Simulation summary

herzenbergite (tin monosulfide)
functional: PBEsol on HSE06 bands + SOC
directionally averaged electron mobility at 300 K: 210.7 cm²/(V s)
electron mobility μ_n (avg. in strained plane, T = 300 K): 206.6 cm²/(V s)
out-of-plane component of the electron mobility μ_n under in-plane strain (300 K): 218.9 cm²/(V s)
μ_p (∥ strained plane, avg., 300 K): 29.31 cm²/(V s)
observed: electron mobility 13 cm²/(V s) (orthorhombic), hole mobility 90 cm²/(V s) (295 K)